Calculations on Fe2Ga3 in P-3m1 with r²SCAN (remark: the magnetic order is undecided) yield a maximum atomic magnetic moment μ_max of 2.44 μ_B, a net magnetization of 0.00 T, a magnitude of the spin polarization at the Fermi level of 0.00 % and a ferromagnetic stabilization energy relative to the lowest competing magnetic order of -2.4 meV per magnetic atom.
Calculations on intermetallic TiCr2Ni9 in I4/mmm with r²SCAN yield a maximum atomic magnetic moment μ_max of 2.41 μ_B, a net magnetization of 0.04 T, a magnitude of the spin polarization at the Fermi level of 11 % and a ferromagnetic stabilization energy relative to the lowest competing magnetic order of -49 meV per magnetic atom.
Calculations on Li2MnH4 (lithium manganese hydride) in Cmmm with r2SCANh yield a maximum atomic magnetic moment μ_max of 3.64 μ_B and a net magnetization of 0.00 T.
With r²SCAN, we obtain for BaCaCoN2 (barium calcium cobalt nitride) in P4/nmm a maximum atomic magnetic moment μ_max of 2.07 μ_B, a net magnetization of 0.00 T and a ferromagnetic stabilization energy relative to the lowest competing magnetic order of -25 meV per magnetic atom.
Calculations on Sm3FeAlS7 (samarium iron aluminum sulfide) in P6_3 with r²SCAN (remark: 4f moments left out) yield a maximum atomic magnetic moment μ_max of 3.34 μ_B, a net magnetization of 0.00 T and a ferromagnetic stabilization energy relative to the lowest competing magnetic order of -56 meV per magnetic atom.
Calculations on cobalt gallate in Fd-3m with r²SCAN yield a maximum atomic magnetic moment μ_max of 2.45 μ_B, a net magnetization of 0.00 T and a ferromagnetic stabilization energy relative to the lowest competing magnetic order of -14 meV per magnetic atom.
Calculations on perovskite KVF3 in Pm-3m with r2SCAN+U yield a maximum atomic magnetic moment μ_max of 2.26 μ_B, a net magnetization of 0.00 T and a ferromagnetic stabilization energy relative to the lowest competing magnetic order of -37 meV per magnetic atom.
Calculations on Li5Ni2CoMn2O10 in P1 with r2SCAN+U yield a maximum atomic magnetic moment μ_max of 2.66 μ_B, a net magnetization of 0.00 T and a ferromagnetic stabilization energy relative to the lowest competing magnetic order of -14 meV per magnetic atom.
Calculations on Co5O8 (cobalt oxide) in F-43m with r²SCAN yield a maximum atomic magnetic moment μ_max of 2.64 μ_B, a net magnetization of 0.46 T, a magnitude of the spin polarization at the Fermi level of 100 % and a ferromagnetic stabilization energy relative to the lowest competing magnetic order of 54 meV per magnetic atom.
Calculations on TiFeNi14 in P4/mmm with r²SCAN yield a maximum atomic magnetic moment μ_max of 3.22 μ_B, a net magnetization of 0.76 T, a magnitude of the spin polarization at the Fermi level of 73.5 % and a ferromagnetic stabilization energy relative to the lowest competing magnetic order of 34 meV per magnetic atom.
Calculations on Ruddlesden-Popper Fe2Sr3O6 in I4/mmm with HSE06 yield a maximum atomic magnetic moment μ_max of 3.77 μ_B, a net magnetization of 0.00 T and a ferromagnetic stabilization energy relative to the lowest competing magnetic order of -185 meV per magnetic atom.
With r2SCAN+U+rVV10, we obtain for FeSO3·3H2O in P21/c a maximum atomic magnetic moment μ_max of 3.46 μ_B, a net magnetization of 0.00 T and a ferromagnetic stabilization energy relative to the lowest competing magnetic order of -1.1 meV per magnetic atom.
Calculations on Cu5Cr2O10 (copper chromium oxide) in P-1 with r2SCAN+U yield a maximum atomic magnetic moment μ_max of 0.67 μ_B, a net magnetization of 0.00 T and a ferromagnetic stabilization energy relative to the lowest competing magnetic order of -74 meV per magnetic atom.
Calculations on paramelaconite (Cu4O3) with PBEsol yield a maximum atomic magnetic moment μ_max of 0.38 μ_B, a net magnetization of 0.00 T, a magnitude of the spin polarization at the Fermi level of 0.00 % and a ferromagnetic stabilization energy relative to the lowest competing magnetic order of -7 meV per magnetic atom. Measurements on it find an ordered moment of 0.46 μB (single crystal, for Cu, single-crystal neutron diffraction).
Calculations on Li2WTcO6 (lithium tungsten technetium oxide) in R3 with r2SCAN+U yield a maximum atomic magnetic moment μ_max of 1.57 μ_B, a net magnetization of 0.00 T and a ferromagnetic stabilization energy relative to the lowest competing magnetic order of -55.5 meV per magnetic atom.
Calculations on intermetallic Sm3Mn4Sn4 in Immm with r²SCAN (remark: 4f moments left out) yield a maximum atomic magnetic moment μ_max of 3.95 μ_B, a net magnetization of 0.00 T, a magnitude of the spin polarization at the Fermi level of 0.00 % and a ferromagnetic stabilization energy relative to the lowest competing magnetic order of -109 meV per magnetic atom.